Computed values

[HSE06 hybrid DFT] AgCu2BiF8 (space group I422, tetragonal), neutral Ag_i, 24 atoms per supercell (remark: doubtful): calculated widest gap in the density of states around EF = 3.045 eV
[r2SCAN meta-GGA] cubic GaSb: calculated widest gap in the density of states around EF = 0.397 eV, calculated gap between the highest occupied and lowest unoccupied levels = 0.397 eV [expt.: band gap = 0.7 eV (cubic, 300 K)]
[r²SCAN+rVV10] CdHgZn2S4 (space group Pm, monoclinic), Al_Cd, 1 out of 4: calculated widest gap in the density of states around EF = 1.252 eV, calculated gap between the highest occupied and lowest unoccupied levels = 0.000 eV
[HSE06 hybrid DFT] GaAl4PAs4 (space group P1, triclinic), Sb_As (site 4 of 4), 1 out of 12: calculated widest gap in the density of states around EF = 1.993 eV, calculated gap between the highest occupied and lowest unoccupied levels = 1.993 eV
[HSE06+D3(BJ)] Po2Bi2Se (space group R-3m, rhombohedral), neutral Se_Bi, 35 atoms per supercell: calculated widest gap in the density of states around EF = 0.470 eV, calculated gap between the highest occupied and lowest unoccupied levels = 0.000 eV
[HSE06 hybrid DFT] α-rhombohedral B, Co_B (7-fold site), 1 out of 48: calculated widest gap in the density of states around EF = 1.729 eV, calculated gap between the highest occupied and lowest unoccupied levels = 1.729 eV [expt.: B (β-rhombohedral, R-3m): band gap = 1.56 eV (from band scheme based on experiment)]
[EV93] Sc2Se3 (space group C2/c, monoclinic): calculated widest gap in the density of states around EF = 0.852 eV, calculated gap between the highest occupied and lowest unoccupied levels = 0.852 eV [expt.: Sc2Se3 (Fddd): band gap = 2.13 eV]
[GW (G₀W₀@r²SCAN)] Cs4FeO3 (space group P-1, triclinic), neutral Va_Cs (site 4 of 4), 32 atoms per supercell: calculated widest gap in the density of states around EF = 1.308 eV, calculated gap between the highest occupied and lowest unoccupied levels = 1.308 eV
[DFT (PBEsol)] Cd3Zn2S5 (space group Imm2), neutral Cd vacancy (site 1 of 2), 30-atom cell: calculated widest gap in the density of states around EF = 1.380 eV, calculated gap between the highest occupied and lowest unoccupied levels = 0.000 eV
[r2SCAN meta-GGA] Cd5ZnS2Se4 (space group P31m, trigonal), neutral S_Cd (next to 1 S and 3 Se), 36 atoms per supercell: calculated widest gap in the density of states around EF = 0.678 eV, calculated gap between the highest occupied and lowest unoccupied levels = 0.678 eV
[r²SCAN+rVV10] In7GaP2As6 (space group Pmm2, orthorhombic): calculated widest gap in the density of states around EF = 0.286 eV, calculated gap between the highest occupied and lowest unoccupied levels = 0.286 eV
[HISS] Hf3PtS8, neutral Va_S (site 2 of 4) in a sheet, 36 atoms per supercell: calculated widest gap in the density of states around EF = 2.070 eV, calculated gap between the highest occupied and lowest unoccupied levels = 2.070 eV
[HISS] MgCdZn4O6 (space group P3, trigonal), neutral Mg_Zn (site 1 of 2), 36 atoms per supercell: calculated widest gap in the density of states around EF = 3.598 eV, calculated gap between the highest occupied and lowest unoccupied levels = 3.598 eV
[HSE06 hybrid DFT] Ga6NP3As2 (space group Pm, monoclinic), neutral P_As (site 2 of 2), 24 atoms per supercell: calculated widest gap in the density of states around EF = 0.255 eV, calculated gap between the highest occupied and lowest unoccupied levels = 0.255 eV
[PBE0] CaMn2NAs (space group Cmcm, orthorhombic), neutral Va_As, 30 atoms per supercell: calculated widest gap in the density of states around EF = 1.025 eV, calculated gap between the highest occupied and lowest unoccupied levels = 1.025 eV, total magnetic moment per cell = 1 Bohr magnetons, largest atomic spin magnetic moment = 3.733 Bohr magnetons
[HSE06 hybrid DFT] Ca2Al2O5 (space group Ima2), As substituting for O (site 1 of 3), 5% As: calculated widest gap in the density of states around EF = 2.499 eV, calculated gap between the highest occupied and lowest unoccupied levels = 1.567 eV, total magnetic moment per cell = 1 Bohr magnetons, largest atomic spin magnetic moment = 0.414 Bohr magnetons
[HSE06 hybrid DFT] MgBeSn2P4 (space group I-4, tetragonal), Zn_Mg, 1 out of 4: calculated widest gap in the density of states around EF = 1.925 eV, calculated gap between the highest occupied and lowest unoccupied levels = 1.925 eV
[r2SCAN meta-GGA] LiNbO3-type ZnTiO3, Fe_Ti, 1 out of 8: calculated widest gap in the density of states around EF = 0.992 eV, calculated gap between the highest occupied and lowest unoccupied levels = 0.000 eV [expt.: undoped ZnTiO3 (R-3): band gap = 3.1 eV]
[HSE06 hybrid DFT] CsK4CuO2Se (space group P4/mmm), Zn substituting for Cu, 1 in 4: calculated widest gap in the density of states around EF = 1.668 eV, largest atomic spin magnetic moment = 0.093 Bohr magnetons
[HSE06 hybrid DFT] B1 ZnO, vanadium dopant on a Zn site, 3.7% V substitution (remark: doubtful: the cell may not be fully relaxed): calculated widest gap in the density of states around EF = 2.178 eV, calculated gap between the highest occupied and lowest unoccupied levels = 0.573 eV [expt.: undoped ZnO (phase not stated): band gap = 3.37 eV (direct, bulk, approximate)]
[HSE06@PBE] HfGeO4 (space group C2/c): calculated widest gap in the density of states around EF = 6.256 eV, calculated gap between the highest occupied and lowest unoccupied levels = 6.256 eV
[vdW-DF3-opt1] HfPtS2Se2 (space group P3m1, trigonal): calculated widest gap in the density of states around EF = 0.216 eV, calculated gap between the highest occupied and lowest unoccupied levels = 0.216 eV
[MS2] SrAl2S4 (space group Cccm, orthorhombic): calculated widest gap in the density of states around EF = 4.455 eV, calculated gap between the highest occupied and lowest unoccupied levels = 4.455 eV
[HSE12s] hexagonal LaBr3, neutral O_i, 24 atoms per supercell: calculated widest gap in the density of states around EF = 4.177 eV, calculated gap between the highest occupied and lowest unoccupied levels = 4.177 eV [expt.: undoped LaBr3 (P63/m): band gap = 5.9 eV]
[HISS+SOC] CuHg2BS4 (space group I-4, tetragonal): calculated widest gap in the density of states around EF = 1.927 eV, calculated gap between the highest occupied and lowest unoccupied levels = 1.927 eV
[HSE06 hybrid DFT] Sr2MnS2F2 (space group P-4m2, tetragonal), neutral Sr_Mn, 28 atoms per supercell: calculated widest gap in the density of states around EF = 3.780 eV, calculated gap between the highest occupied and lowest unoccupied levels = 3.780 eV, total magnetic moment per cell = 5 Bohr magnetons, largest atomic spin magnetic moment = 4.272 Bohr magnetons
[HSE06 hybrid DFT] ScInAl2N4 (space group C2/m, monoclinic), Hg_Al, 1 out of 8: calculated widest gap in the density of states around EF = 2.348 eV, calculated gap between the highest occupied and lowest unoccupied levels = 0.000 eV
[DFT-LDA] InGeO3 (space group P-31m, trigonal), Pb_Ge, 1 out of 6: calculated widest gap in the density of states around EF = 0.915 eV, calculated gap between the highest occupied and lowest unoccupied levels = 0.915 eV
[DFT (PBEsol)] LiTiP2O7 (space group P21), Ge substituting for P (site 2 of 2), 1 in 8: calculated widest gap in the density of states around EF = 3.373 eV, calculated gap between the highest occupied and lowest unoccupied levels = 0.000 eV
[HSE06 hybrid DFT] Cd6ZnS7 (space group I-4m2, tetragonal): calculated widest gap in the density of states around EF = 2.183 eV, calculated gap between the highest occupied and lowest unoccupied levels = 2.183 eV
[RS-DDH] Sc2In3AlN6 (space group P2/m), P substituting for N (next to 2 Al, 3 In and 1 Sc), 1 in 12: calculated widest gap in the density of states around EF = 0.874 eV, calculated gap between the highest occupied and lowest unoccupied levels = 0.874 eV
[HSE06 hybrid DFT] Fe2ZrO5 (space group Cmcm), neutral Zr-on-Fe antisite, 48-atom cell: calculated widest gap in the density of states around EF = 1.930 eV, calculated gap between the highest occupied and lowest unoccupied levels = 0.495 eV, total magnetic moment per cell = 4 Bohr magnetons, largest atomic spin magnetic moment = 4.110 Bohr magnetons